{"formula": "Hf1 Nb1 O8 V1 Zr1", "sg": "I-4", "case": "at p = 4.5 GPa", "xc": "r2SCAN+D3(BJ)", "net magnetization [Bohr magnetons per atom]": 0.17}
{"formula": "NaMn4O8", "sg": "R-3m", "xc": "DFT-PBE", "net magnetization [Bohr magnetons per atom]": 0.85}
{"formula": "ilmenite-type CoMnO3", "case": "-3% axial strain in the [0001] direction", "expt.": "unstrained CoMnO3 (ilmenite, R-3): saturation moment per atom 0.144 μB (extrapolated to 0 K and infinite field)", "xc": "DFT-PBEsol", "net magnetization [Bohr magnetons per atom]": 0.00}
{"formula": "Cs2 F9 K1 Mn2", "sg": "P63/mmc", "xc": "DFT (r2SCAN)", "net magnetization [Bohr magnetons per atom]": 0.57}
{"formula": "Cr1 N5 V4", "sg": "I4/m", "case": "in the Ti4CrN5 lattice", "xc": "LAK", "net magnetization [Bohr magnetons per atom]": 0.89}
{"formula": "C1 Mn6 Mo6", "sg": "Fd-3m", "xc": "DFT-PBE", "net magnetization [Bohr magnetons per atom]": 0.17}
{"formula": "Co1 Cu3 Pt3", "sg": "Imm2", "case": "(001) plane strained biaxially by +1.5%", "xc": "DFT-PBE", "net magnetization [Bohr magnetons per atom]": 0.32}
{"formula": "Co6 Ir1", "sg": "Cmcm", "xc": "DFT-PBEsol", "net magnetization [Bohr magnetons per atom]": 1.48}
{"formula": "C14 HfFe2", "sg": "P63/mmc", "case": "+2.25% uniaxial strain along [0001]", "expt.": "unstrained HfFe2 (Fd-3m): net moment 1.12 μB/atom (at 4.2 K)", "xc": "DFT-PBE", "net magnetization [Bohr magnetons per atom]": 1.02}
{"formula": "tau-V2Co21B6", "xc": "DFT-PBE", "net magnetization [Bohr magnetons per atom]": 0.64}
{"formula": "Hf1 N2 V1", "sg": "Pmmm", "case": "(001) plane strained biaxially by -1.5%", "xc": "DFT-PBE", "net magnetization [Bohr magnetons per atom]": 0.00}
{"formula": "Co1 Fe1", "sg": "Cmm2", "case": "biaxially strained by +4.5% in the (010) plane, cell otherwise fixed", "expt.": "unstrained Co1 Fe1 (CsCl type (B2), Pm-3m): saturation moment per atom 2.35 μB (atomically ordered)", "xc": "DFT-PBEsol", "net magnetization [Bohr magnetons per atom]": 2.18}
{"formula": "K3 Ni1 Sn4", "sg": "Pmmn", "xc": "DFT-PBE", "net magnetization [Bohr magnetons per atom]": 0.00}
{"formula": "Cu1 O2 Sn1", "sg": "Pmm2", "xc": "DFT (LDA)", "net magnetization [Bohr magnetons per atom]": 0.00}
{"formula": "TiAl3-type VPd3", "xc": "DFT (r2SCAN)", "net magnetization [Bohr magnetons per atom]": 0.31}
{"formula": "FeCoB", "sg": "Amm2", "case": "-3% uniaxial strain along [100]", "xc": "DFT-PBE", "net magnetization [Bohr magnetons per atom]": 0.93}
{"formula": "Co1 Ti1", "sg": "Pm-3m", "xc": "DFT (r2SCAN)", "remark": "not the ground state; doubtful", "net magnetization [Bohr magnetons per atom]": 0.43}
{"formula": "TiF3", "case": "sheet, +2% biaxial strain in its plane", "xc": "WC", "net magnetization [Bohr magnetons per atom]": 0.25}
{"formula": "vanadium(IV) oxide (VO2)", "case": "ultrathin sheet", "xc": "DFT (LDA)", "net magnetization [Bohr magnetons per atom]": 0.33}
{"formula": "Ni3 Si1", "sg": "Pm-3m", "case": "in the PtNi3 lattice", "xc": "DFT (LDA)", "net magnetization [Bohr magnetons per atom]": 0.00}
{"formula": "chromium(III) nitride (CrN)", "sg": "I4/mmm", "xc": "BLYP", "net magnetization [Bohr magnetons per atom]": 0.00}
{"formula": "Bi2 Fe1 O6 Sc1", "sg": "R3", "case": "under +4.5% shear between [11-20] and [0001]", "xc": "DFT-PBEsol", "remark": "not the ground state", "net magnetization [Bohr magnetons per atom]": 0.50}
{"formula": "Co2 Pt1 Rh1", "sg": "P2/m", "xc": "DFT-PBE", "net magnetization [Bohr magnetons per atom]": 1.19}
{"formula": "Co1 Fe1 Pt2", "sg": "Pmmm", "xc": "DFT-PBE", "net magnetization [Bohr magnetons per atom]": 1.41}